* BaZnO₂ [P3₁21, #152]: r²SCANh mean atomic volume 16.7 Å³/atom; vs expt.: volume 16.84 Å³/atom (diffraction)
* wurtzite MnO: r²SCANh mean atomic volume 13.0 Å³/atom; vs expt.: volume 13.26 Å³/atom (diffraction)
* Ba3MnO4 [P21]: r²SCAN+rVV10 mean atomic volume 19.4 Å³/atom
* Fe9Si3O16 [C2]: DFT (r2SCAN) mean atomic volume 9.9 Å³/atom